First-principles data

GW (G0W0 from PBEsol) predicts that Mg3ZnSe2S2 (Pm) (2 + 2 superlattice) has a calculated VBM–CBM gap of 3.64 eV.
LDA gives HgCdSe2 (P4/nmm, #129) (superlattice with a 4 + 4 repeat) a density of electronic states g(E) within roughly 0.4 eV on either side of the Fermi level of 0.415 states/eV per atom.
PBEsol+SOC gives KGdS2 (R-3m) a highest spin moment of any atom of 6.735 μB and a maximum absolute site-resolved orbital moment m_orb of 0.031 μB.
GGA-PBEsol predicts that Sn2AuCuCa (P2/m, #10) (superlattice with a 1 + 1 repeat) has a Debye temperature derived from elastic moduli of 203.3 K.
GGA-PBEsol gives PbSrH2O2ClBr (P3m1, #156) (superlattice with a 1 + 1 repeat) a C33 of 67.09 GPa, a C44 of 10.84 GPa, a largest normal-mode wavenumber at the simulation cell's Brillouin-zone center of 3618 cm^-1, a median optical transition energy of 7.196 eV, a polycrystalline Poisson's ratio ν (Hill average) of 0.348 and a v_L (polycrystal) of 3.483 km s⁻¹.
HSE06+D3(BJ) gives PtNbSe3Te (P3m1, #156) a calculated VBM–CBM gap of 0.00 eV.
GGA-PBEsol predicts that Ga4WCrTi4 (P4/m, #83) has a cell parameter a of 6.714 Å, a cell length c of 3.398 Å, a theoretical density of 7.656 g/cc, a mean NN distance of 2.529 Å and a mean nearest-neighbour (NN) distance of gallium for a coordination number of 9 of 2.612 Å.
GGA-PBEsol gives NiAs-type TiSe (P63/mmc) a cell volume per atom of 16.5 Å^3/atom. Experimentally, it has a volume of 17.06 Å³/atom (diffraction).
GAM predicts that CrWNi6 (P4/mmm) (1 + 1 superlattice) has a cell volume per atom of 11.6 Å^3/atom.
r²SCAN gives YLa3O (Pm-3m) a cell volume per atom of 28.0 Å^3/atom.
PET-OMat-S (machine-learned potential) gives Pt10SnPb (Pmma) (2 + 2 superlattice) a bulk modulus K of 195 GPa.
r2SCAN+rVV10 predicts that Al4N2PAs (Amm2) has a reflectivity R(λ = 589 nm) of 20.77 %, a refractive index at a wavelength of 589 nm of 2.653, a k at 589 nm of 0.222, a refractive index at a wavelength of 193 nm of 2.688 and a k at 193 nm of 2.235.
v2-sregTM predicts that an isolated sheet of ZnPbSeTe (remark: doubtful) has an E_vac − E_CBM of 4.27 eV.
OFR2 gives Pt2Co2Ru2NbTa (Pmmm, #47) (superlattice with a 1 + 1 repeat) a density of electronic states g(E) within roughly 0.4 eV on either side of the Fermi level of 0.743 states/eV per atom.
GGA-PBEsol gives Fe2PrLaGe6 (Pmn21, #31) (superlattice with a 2 + 2 repeat) a density of electronic states g(E) within roughly 0.4 eV on either side of the Fermi level of 1.030 states/eV per atom, a spin polarization near E_F of 52.86 % and a highest spin moment of any atom of 1.976 μB.
HSE06+D3 predicts that SnSeS (P3m1) (3 + 3 superlattice) has a calculated VBM–CBM gap of 1.41 eV. In experiments on SnSeS (alloy, P-3m1), the band gap is 1.59 eV (nanostructure, diffuse reflectance).